DFT results

| formula | space group | case | functional | remark | result | lab value |
|---|---|---|---|---|---|---|
| pyrochlore lutetium digermanate | - | Sb_Ge, on 1 of 8 sublattice sites | HSE06 | - | calculated widest band gap in the vicinity of the Fermi level 4.090 eV; calculated highest occupied to lowest unoccupied eigenvalue gap 0.000 eV | - |
| ferroelectric LiTaO3 | R3c | - | vdW-DF3-opt2 | - | calculated widest band gap in the vicinity of the Fermi level 3.750 eV; calculated highest occupied to lowest unoccupied eigenvalue gap 3.750 eV | optical gap 4.64 eV (single crystal, optical absorption) |
| indium gallium phosphide (InGa5P6) | P-4m2 | In_Ga^{0} (site 3 of 3), 24-atom supercell | HSEsol | - | calculated widest band gap in the vicinity of the Fermi level 2.012 eV; calculated highest occupied to lowest unoccupied eigenvalue gap 2.012 eV | - |
| SbTeCl | - | freestanding sheet | PBEsol | - | calculated widest band gap in the vicinity of the Fermi level 1.567 eV; calculated highest occupied to lowest unoccupied eigenvalue gap 1.567 eV | - |
| CuBC4N4 | P-43m | Br substituting for Cu, 1 in 4 | HSE06 | - | calculated widest band gap in the vicinity of the Fermi level 3.307 eV; calculated highest occupied to lowest unoccupied eigenvalue gap 3.307 eV | - |
| tristrontium diphosphide | P-3m1 | Xe_i^{0}, 30-atom supercell | AK13 | - | calculated widest band gap in the vicinity of the Fermi level 1.827 eV; calculated highest occupied to lowest unoccupied eigenvalue gap 1.827 eV | - |
| Zr2Pt3S5Se5 | P3m1 | - | HSE06+D3(BJ) | - | calculated widest band gap in the vicinity of the Fermi level 0.589 eV; calculated highest occupied to lowest unoccupied eigenvalue gap 0.589 eV | - |
| sillimanite (Al2SiO5) | - | Zn_Si, on 1 of 4 sublattice sites | HSE06 | - | calculated widest band gap in the vicinity of the Fermi level 4.343 eV; calculated highest occupied to lowest unoccupied eigenvalue gap 0.393 eV; total magnetization of the cell 2 μB; highest spin moment of any atom 0.801 μB | undoped Al2SiO5 (Pnma): band gap 9.1 eV (single crystal, XPS valence edge plus core-level electron energy loss onset) |
| SnGe2Si5 | P1 | - | HSE06 | - | calculated widest band gap in the vicinity of the Fermi level 0.614 eV; calculated highest occupied to lowest unoccupied eigenvalue gap 0.614 eV | - |
| hafnium platinum sulfide (Hf2PtS6) | P-3m1 | As_S (site 3 of 3), on 1 of 24 sublattice sites | r2SCAN+rVV10 | doubtful | calculated widest band gap in the vicinity of the Fermi level 0.395 eV | - |
| TlCrC2O6 | R-3 | neutral Cr interstitial, 30-atom cell | HSE06 | - | calculated widest band gap in the vicinity of the Fermi level 1.925 eV; calculated highest occupied to lowest unoccupied eigenvalue gap 1.925 eV; total magnetization of the cell 15 μB; highest spin moment of any atom 3.640 μB | - |
| Te2SeO7 | - | vanadium on the Te site in a sheet, on 1 of 8 sublattice sites | HISS | - | calculated widest band gap in the vicinity of the Fermi level 4.118 eV; calculated highest occupied to lowest unoccupied eigenvalue gap 4.118 eV; total magnetization of the cell 1 μB; highest spin moment of any atom 0.794 μB | - |